Calculated properties

Compound  Symmetry  Case  Functional  Remark  Calculated smallest direct gap [eV]  lab value
CrIn$_2$O$_6$  P$\bar{3}$1m, No. 162  under uniaxial strain of +3% in the [0001] direction  DFT-PBEsol  -  0.666  -
HfSiC$_2$  P6$_3$mc, No. 186  ε$_{biax}$ = +0.5% in the (0001) plane  HSE06@PBE  -  1.919  -
TaO$_2$H  P4/mmm, No. 123  in the unit cell of TaO$_2$F  HSE06@PBE  -  2.931  -
tin dioxide  P4$_2$/nmc, No. 137  in the unit cell of ZrO$_2$  GW (G0W0@PBEsol)  -  2.099  unstrained SnO2 (P42/mnm): band gap 3.54 eV
vacancy-ordered double perovskite Rb2TiCl6  Fm-3m  on the lattice of K2TiCl6  GW (G0W0@PBE)  -  4.672  -
Zn$_7$HgS$_6$Se$_2$  Cm, No. 8  -  hybrid DFT (HSE06)  -  2.269  -
Bi2TeSe  P3m1  -  optB88-vdW  doubtful: the gap is so narrow that the bands may be crossed or inverted  0.065  -
TlGeI$_3$  Cmcm, No. 63  -  WC  -  1.596  -
GeSi2N4  Pm  +1% biaxial strain in the (001) plane  HSE06@PBE  -  4.971  -
TaNbN2  C2  -  PBE0@PBE  -  2.017  -
Si$_2$SnGeO$_8$  Cmm2, No. 35  -  hybrid DFT (HSE06)  -  4.362  -
MoWS$_2$Se$_2$  P$\bar{6}$m2, No. 187  ε$_{biax}$ = -3% in the (0001) plane  hybrid DFT (HSE06)  -  1.435  MoWS2Se2 (alloy, P63/mmc): optical gap 1.74 eV (nanostructure, UV-Vis absorbance)
t-zirconia  -  ε$_{biax}$ = -3% in the (110) plane  GW (G0W0@PBE)  -  5.338  ZrO2 (tetragonal, P42/nmc): smallest direct gap 5.87 eV (film, nanostructure, 5 nm layers in Al2O3 nanolaminate, Al2O3 absorption subtracted, optical transmission and reflection)
ordered Mg$_{0.5}$Zn$_{0.5}$O  R$\bar{3}$m, No. 166  -  DFT-PBEsol  -  2.880  Mg0.5Zn0.5O (alloy, P63mc): band gap 4.5 eV (film)
gallium nitride  Fmm2, No. 42  -  DFT (LDA)  -  1.696  GaN (wurtzite, P63mc): band gap 3.5 eV
ordered InSe$_{0.5}$S$_{0.5}$  -  sheet  HSE06@PBE  -  2.284  -
LiICl$_2$  R$\bar{3}$m, No. 166  at a pressure of 4.5 GPa  PBE+D3(BJ)  -  1.665  -
ordered In$_{0.25}$Ga$_{0.75}$P  R3m, No. 160  +2.4% biaxial strain in (11$\bar{2}$0), no Poisson relaxation  DFT-PBEsol  -  0.640  -
TaCo$_3$Li$_2$O$_8$  R$\bar{3}$m, No. 166  under uniaxial strain of -1% in the [0001] direction  GLLB-SC  -  2.458  -
ordered AlSb$_{0.75}$As$_{0.25}$  P$\bar{4}$3m, No. 215  -  HSEsol  -  1.575  -
CdSiO3  R-3c  -  HSE06@PBE  -  4.115  CdSiO3 (P21/c): band gap 5.1 eV (powder, 10 K, synchrotron UV-VUV luminescence excitation edge)
LaCuOSe  P4/nmm  -0.8% biaxial strain in the (001) plane  HSEsol  -  2.677  unstrained LaCuOSe (ZrCuSiAs type, P4/nmm): band gap 2.8 eV
AlN  F-43m  -2% biaxial strain in the (111) plane  hybrid DFT (HSE06)  -  5.951  AlN (F-43m): smallest direct gap 5.93 eV (film, spectroscopic ellipsometry)
MoSSe  -  sheet, -3% in-plane biaxial strain  SCAN  -  1.758  -